DFT results

Crystal; Symmetry; System; Theory; Remark; Result; measured
orthorhombic SnHfS₃ (tin hafnium sulfide); Pnma, no. 62; -1% uniaxial strain along [010]; DFT-PBEsol; -; "energy difference ΔE with respect to the unstrained lattice 0.785 meV/atom; uniaxial stress σ (positive in tension) -1.024 GPa"; -
monoclinic TiV₂NbO₈ (titanium vanadium niobium oxide); C2/m, no. 12; +1.6% biaxial strain in the (010) plane; MACE-MPA-0 (machine-learned potential); -; atomic volume 11.3 Å^3/atom; -
InB2N3; C2/m; -; hybrid DFT (HSE06); doubtful: the cells may differ in a second way, such as a distortion that only some of them made, so their differences needn't come from the stated change; computed VBM–CBM gap 1.45 eV; -
rhombohedral YScO₃ (yttrium scandium oxide); R3̄c, no. 167; at 4.5 GPa; DFT (r2SCAN); -; volumetric strain -2.614 %; -
rhombohedral In₆AlP₃Sb₄; R3m, no. 160; at 0.5 GPa; HSE03; -; computed VBM–CBM gap 0.00 eV; -
HfTiTaN3; P-3m1; P-3m1 order with 33% unlike pairs; DFT (LDA); -; formation energy from the elements -1.84 eV per atom; -
CuGaAsCl; Cc; -1.5% uniaxial strain along [010]; DFT-PBE; -; computed minimum direct band gap 0.459 eV; -
monoclinic InAl₃O₆ (indium aluminum oxide); Cm, no. 8; -1.5% biaxial strain in the (100) plane; WC; -; electron effective mass m* 0.35 m₀; -
AlB2-type ZrB₂; P6/mmm, no. 191; -; DFT (r2SCAN); without LO-TO splitting; highest optical phonon frequency at Γ 779 cm-1; -
Hf2N2S; P63/mmc; -4.5% biaxial strain in the (0001) plane, other dimensions held; DFT-PBEsol; -; "mean nearest-neighbour distance 2.153 Å; min. S–1NN distance 2.678 Å; longest S bond length in the first coordination shell 3.031 Å"; -
rhombohedral LaYAl₂O₆ (lanthanum yttrium aluminum oxide); R32, no. 155; -1.5% biaxial strain in the (0001) plane; HSE06@PBE; -; computed minimum direct band gap 6.615 eV; -
trigonal Bi₅SbSe₆; P3m1, no. 156; -; DFT (LDA); doubtful: it includes the strain energy of another functional's geometry; formation energy from the elements -0.27 eV per atom; -
rhombohedral Fe₂InO₄ (iron indium oxide); R3̄m, no. 166; spins ferromagnetic; DFT-PBE; -; "mean density of states in a window of roughly ±0.4 eV centred on EF 0.432 states/eV per atom; spin polarization P close to the Fermi level -81.45 %; maximum local spin moment 3.878 μB"; -
orthorhombic GeF₂; P2₁2₁2₁, no. 19; -; rev-vdW-DF2; -; longest F bond length in the first coordination shell 1.917 Å; -
trigonal Mg₂PBr; P3m1, no. 156; -; DFT-PBE; doubtful; direction-averaged hole mass mh (harmonic mean) 0.400 m₀; -
orthorhombic Mo₃WTe₈ (molybdenum tungsten telluride); Imm2, no. 44; -; SCAN; -; computed VBM–CBM gap 0.91 eV; -
tetragonal KGdCr₂O₆ (potassium gadolinium chromium oxide); P4/mmm, no. 123; -; DFT-PBE; -; "ρ_calc 5.911 g cm⁻³; mean nearest-neighbour distance 2.045 Å; length of lattice vector a 3.866 Å; length of lattice vector c 7.450 Å; average distance from the Cr site to its 6 nearest neighbors 1.919 Å"; -
B1 ZrN; -; -; optB88-vdW; -; atomic volume 12.3 Å^3/atom; volume 11.99 Å³/atom (diffraction)
Cs₂AgSbBr₆ double perovskite; -; -2% biaxial strain in the (001) plane; DFT (r2SCAN); -; atomic volume 34.6 Å^3/atom; -
trigonal CdZn₃S₂Se₂; P3m1, no. 156; -; DFT-PBE; -; direction-averaged hole mass mh (harmonic mean) 0.292 m₀; -
tetragonal Sr₂SnGeF₈; P4mm, no. 99; on the lattice of Ba2SnGeF8; r²SCAN+SOC; -; direction-averaged hole mass mh (harmonic mean) 3.434 m₀; -
CoTiO₂Br₂; -; atomically thin sheet, +1% uniaxial strain in its plane, at right angles to a shortest lattice vector; DFT-PBEsol; -; magnetization M 0.49 Bohr magnetons per atom; -
tetragonal W₃MoO₁₂ (tungsten molybdenum oxide); I4mm, no. 107; -1% uniaxial strain along [110]; PET-OMat-S (machine-learned potential); -; atomic volume 14.3 Å^3/atom; -
SrInMnO4; I4mm; -; DFT (r2SCAN); not the ground state; "mean density of states in a window of roughly ±0.2 eV centred on EF 0.199 states/eV per atom; spin polarization P close to the Fermi level 72.09 %; maximum local spin moment 3.570 μB"; -
Bi2RuFeO6; R3; +6.75% shear strain between [1-100] and [0001]; HSE03; doubtful; maximum local spin moment 4.119 μB; -
BiSbSeTe₂; -; atomically thin sheet; PBE+D3(BJ); -; electron affinity (EA) 4.35 eV; -
monoclinic SnGe₃Te₄; C2/m, no. 12; -3.6% uniaxial strain along [100]; DFT (r2SCAN); -; "energy difference ΔE with respect to the unstrained lattice 7.625 meV/atom; uniaxial stress σ (positive in tension) -2.286 GPa"; -
hexagonal Ta₂CrN₃ (tantalum chromium nitride); P6̄2m, no. 189; -; DFT-PBE; -; "mean density of states in a window of roughly ±0.2 eV centred on EF 0.264 states/eV per atom; spin polarization P close to the Fermi level 57.95 %; maximum local spin moment 1.920 μB"; -
alpha-quartz GeO₂; -; -; HSE03; -; computed VBM–CBM gap 5.05 eV; band gap 6.6 eV (hexagonal, quartz type)
fcc Pd; -; -; DFT-PBE; -; bulk elastic modulus 169 GPa; bulk modulus 195 GPa (corrected for zero-point effects)
hexagonal BSb; P6₃/mmc, no. 194; at 3 GPa; rev-vdW-DF2; -; "elastic stiffness coefficient c44 10.09 GPa; polycrystalline Poisson's ratio ν (Hill average) 0.268"; -
Ca2V2O5; Pbam; +2.4% uniaxial strain along [100]; DFT-PBE; not the ground state; "length of lattice vector a 5.425 Å; length of lattice vector b 10.34 Å; length of lattice vector c 3.865 Å; ρ_calc 4.013 g cm⁻³; mean nearest-neighbour distance 2.034 Å; min. O–1NN distance 1.933 Å"; -